Computed values

CuTa (P-6m2) by r²SCAN → volume 15.2 Å³/atom
VSnS2Se2 (P-3m1), -2% biaxial strain in the (0001) plane by HSE06+D3(BJ) (remark: doubtful) → calculated band gap 0.23 eV
molybdenum diarsenide (MoAs2) (C2/m), at the lattice parameters of TaAs2 by r²SCAN → mean distance to the nearest neighbour 2.610 Å, mean distance from the Mo site to its 11 nearest neighbours 2.853 Å
scheelite-type ScVO4 (I41/a), +0.75% biaxial strain in the (001) plane by vdW-DF2 → energy relative to the unstrained cell 0.150 meV/atom, mean in-plane stress, positive in tension 2.021 GPa
Sn2NiRhCa (I-4m2) by SevenNet-l3i5 (machine-learned potential) → lowest optical phonon at the zone centre (negative if imaginary) 18.77 cm⁻¹
PdSe2 (Pbca), +2% uniaxial strain along [100] by GGA-PBEsol → volume 19.5 Å³/atom; vs lab value: unstrained PdSe2 (Pbca): volume = 21.20 Å³/atom (diffraction)
ordered Mg0.25Cd0.75S0.25Se0.75 (R3m) by r²SCAN → lowest optical phonon at the zone centre (negative if imaginary) 29.14 cm⁻¹
BiAsS3 (Pmn21) by r2SCAN+D3(BJ)-ATM (remark: doubtful) → mean electron mass 0.60 m_e
2H-silicon carbide by HSE → calculated smallest direct gap 5.060 eV; vs lab value: SiC (cubic, F-43m): smallest direct gap = 6.0 eV (300 K)
MoInO4F (C2/m), at 6 GPa by GGA-PBEsol → volume 14.0 Å³/atom
VZrS4 (Cm), at the lattice parameters of ZrMoS4 by HSE06+D3(BJ) → net moment 0.17 μB/atom
Bi3CuO6 (P2/m) by MACE-MPA-0 (machine-learned potential) (remark: without LO-TO splitting) → top optical phonon 525 cm-1
Ga3Ni4Ge (P4/mmm) by SevenNet-l3i5 (machine-learned potential) (remark: doubtful: it relaxed to a cell whose proportions differ from the given one's by over 8%) → volume 12.5 Å³/atom
Ba3PtAu2P3 (R32) by r2SCAN+rVV10 → density of states within about 0.2 eV of the Fermi level 0.163 states/eV per atom
BeCd4SeTe4 (R3m) by r²SCAN → hole mass (harmonic mean over directions) 0.276 m_e
InHf2N (R-3m) by mBEEF (remark: doubtful: it includes the strain energy of another functional's geometry) → energy relative to the P63/mmc structure 40.15 meV/atom
ferroelectric orthorhombic hafnium dioxide, -1% [010] uniaxial strain by DD-RSH-CAM → calculated band gap 7.06 eV; vs lab value: unstrained HfO2 (phase not stated): band gap = 5.5 eV (bulk)
wolframite-type zinc tungstate, +1% [010] uniaxial strain by AM05 → calculated smallest direct gap 2.825 eV
Zr2GeN (P63/mmc) by r2SCAN+SOC → energy of formation -1.28 eV/atom
strontium nitride hydride (Sr2NH) (P-3m1) by HISS+SOC → volume 19.6 Å³/atom
ScY5Se3S3 (Cm) by r²SCAN → volume 22.2 Å³/atom
HfTi2GeC4 (P3m1) by r²SCAN → density 6.086 g/cm³, mean distance to the nearest neighbour 2.026 Å, lattice constant a 3.414 Å, lattice constant c 10.67 Å, mean distance from the Ge site to its 4 nearest neighbours 2.035 Å
La2CdSiO6 (R-3) by G0W0+BSE → refractive index at 589 nm with excitons 2.148
CsCl-type rhodium aluminide, -2% biaxial strain parallel to (111) by PET-OMat-S (machine-learned potential) → volume 13.2 Å³/atom